Simulation summary

B2 sodium fluoride
functional: PW91
mean electron mass: 0.54 electron masses

BaCaTi2O6 (P4/mmm)
functional: DFT-PBEsol
mean electron mass: 0.55 electron masses

titanium orthosilicate (TiSiO$_4$) (P2/c), under 8 GPa
functional: SCAN
remark: doubtful
mean electron mass: 2.31 electron masses

KBeSb (P63/mmc)
functional: DFT-PBEsol
mean electron mass: 0.46 electron masses

Ti$_2$ZrPb$_3$O$_9$ (P4mm)
functional: DFT-PBEsol
mean electron mass: 0.80 electron masses

GeSiO4 (C2), at 4 GPa
functional: optB88-vdW
mean electron mass: 0.53 electron masses

hexagonal diamond silicon, +2.4% strain applied along the [0001] axis
functional: DFT (LDA)
mean electron mass: 0.27 electron masses
experimental value: unstrained Si (Fd-3m): electron mass = 0.26 mₑ (a conductivity mass)

hexagonal diamond (carbon)
functional: DFT (LDA)
mean electron mass: 0.38 electron masses
experimental value: C (diamond, Fd-3m): electron mass = 0.386 m_e (single crystal, conductivity, time-resolved cyclotron resonance)

cesium platinum iodide (Cs$_2$PtI$_6$) (Fm-3m), (111)-plane biaxial strain: +1.6%
functional: DFT-PBEsol
mean electron mass: 0.35 electron masses

strontium hafnate (SrHfO$_3$) (R3m), in the unit cell of SrTiO$_3$
functional: WC
mean electron mass: 0.41 electron masses

yttrium orthoaluminate (YAlO$_3$) (R32), -1% strain applied along the [0001] axis
functional: DFT (LDA)
mean electron mass: 0.49 electron masses

1T-hafnium diselenide, applied [11-20]–[0001] shear of +3.6%
functional: optB88-vdW
remark: doubtful
mean electron mass: 0.45 electron masses

TiHf$_3$O$_8$ (C222)
functional: DFT-PBEsol
mean electron mass: 0.90 electron masses

In$_8$GeSiO$_{16}$ (P-1), under 6 GPa
functional: DFT-PBEsol
mean electron mass: 0.21 electron masses

Ga7AlP3As5 (Pm), +2% biaxial strain in the (001) plane
functional: DFT-PBEsol
mean electron mass: 0.06 electron masses

AlBNAs (P-6m2)
functional: PBE+D3
mean electron mass: 0.24 electron masses

Ge$_3$Si$_3$N$_8$ (P-6)
functional: GLLB-SC
mean electron mass: 0.35 electron masses

Bi$_2$PbSe$_4$, 2D sheet, +1% in-plane uniaxial strain perpendicular to the shortest lattice vector
functional: WC
mean electron mass: 0.11 electron masses

SnSi$_4$C$_5$ (I-4m2)
functional: GFN1-xTB (tight binding)
mean electron mass: 0.44 electron masses

NbTaNa$_2$O$_6$ (Pmm2), under 12 GPa
functional: DFT-PBEsol
remark: doubtful
mean electron mass: 0.39 electron masses

TaSbO5 (I4mm)
functional: DFT (LDA)
mean electron mass: 0.91 electron masses

cubic calcium titanate
functional: vdW-DF
mean electron mass: 0.59 electron masses

TiHfSr$_2$O$_6$ (Amm2), (010)-plane biaxial strain: -1.6%
functional: DFT-PBEsol
mean electron mass: 1.51 electron masses

NbZr$_2$AlO$_8$ (I-4), -1% strain applied along the [001] axis
functional: DFT (r2SCAN)
mean electron mass: 1.41 electron masses